Simulation summary

GeSi (Pmma), uniaxial [001] strain of -2.4% by GGA-PBEsol → frequency of the lowest Γ-point optical mode (negative values denote imaginary frequencies) 90.29 cm⁻¹
LiPtGaCl6 (P-31c) by LDA (remark: doubtful: a missing or small moment may come from starting with too little spin, or none) → density of electronic states g(E) within roughly 0.4 eV on either side of the Fermi level 0.447 states/eV per atom
lead tin chloride PbSnCl₄ (R3̄m), -3.6% equibiaxial strain in (112̄0), other strain components zero by PBE0@PBE → theoretical band-gap energy 4.4 eV
Ge₃Si₂Sn (C222), (001) biaxial strain, ε = +2% by HSE06@PBE → theoretical band-gap energy 0.6 eV
scandium aluminum oxide ScAlO₃ (R32) by LDA (remark: doubtful) → hole effective mass (harmonic mean over directions) 1.766 m_e
rock salt CV (Fm3̄m) by GGA-PBE → cell volume per atom 9 Å³ per atom [measured: volume = 9.14 Å³/atom (diffraction)]
intermetallic LaHg₂ (P6/mmm) by r²SCAN → frequency of the lowest Γ-point optical mode (negative values denote imaginary frequencies) 43.35 cm⁻¹
iron cobalt carbide Fe₅Co₈C₄ (Cmmm) by GGA-PBE → heat of formation 0.2 eV per atom
MnCdCl4, sheet, on the lattice of MgCdCl4 by GGA-PBE → total magnetic moment per atom 0.8 Bohr magnetons per atom
ZrGeO4 (Cmmm) by GGA-PBE → electron effective mass m* 0.36 m_e
PdTe2 (Pbca), at 1 GPa by LDA (remark: doubtful: it includes the strain energy of another functional's geometry) → ΔH relative to the cubic pyrite structure -6.110 meV/atom
cadmium zinc telluride CdZn₃Te₄ (Cm) by WC → electron effective mass m* 0.08 m_e
Au2In (P63/mmc) by r²SCAN → cell volume per atom 19 Å³ per atom
AsGa₂P (P4̄m2), (100) biaxial strain, ε = -0.5% by GW (G0W0@PBE) → theoretical minimum direct energy gap 1.782 eV [measured: GaP0.5As0.5 (alloy, F-43m): smallest direct gap = 2.04 eV (polycrystal, 1e+17 carriers per cm³, 300 K, electroreflectance)]
tin zinc sulfide SnZnS₂ (R3m), at the lattice parameters of SnZnSe₂ by GLLB-SC → electron effective mass m* 0.47 m_e
zirconium tin telluride ZrSnTe₄, atomically thin sheet, +1% in-plane biaxial strain by revPBE → theoretical band-gap energy 0.0 eV